Computed values

Q: What does DD-RSH-CAM with spin-orbit coupling give for AgMg2AlS4 (I-42m)?
A: The calculated band gap is 4.45 eV.

Task: estimate the r2SCAN result for Cs<sub>6</sub>TlGaSb<sub>4</sub> (Cm).
Answer: volume 50.8 Å³/atom

Q: What does r2SCAN give for Sr<sub>4</sub>YRh<sub>5</sub>Al<sub>20</sub>Si<sub>10</sub> (P4/m)?
A: The bulk modulus is 98 GPa.

Q: What does r2SCAN give for Be<sub>2</sub>SiO<sub>4</sub> (Pmn2<sub>1</sub>)?
A: The volume is 8.7 Å³/atom.
Experimentally, Be2SiO4 (R-3) has a volume of 8.82 Å³/atom (diffraction).